Simulation summary

Crystal; Symmetry; Case; Theory; Remark; Result; experiment
bismuth fluoride; P6_3/mmc, hexagonal; at 10 GPa; DFT-HSE06; -; calculated VBM–CBM gap 7.05 eV; -
tin antimonide; Pmna, orthorhombic; -; N12; -; volume 27.1 Å³ per atom; SnSb (Fm-3m): volume = 28.79 Å³/atom (diffraction)
Fe2Te; C2/m; -; DFT-PBEsol; doubtful; near-Fermi-level density of states (DOS, window half-width ≈ 0.4 eV) 0.906 states/eV per atom; -
BaLaFe2O5; P4/mmm, tetragonal; spins ferromagnetic; DFT-PBEsol; -; total magnetic moment per atom 0.79 Bohr magnetons per atom; -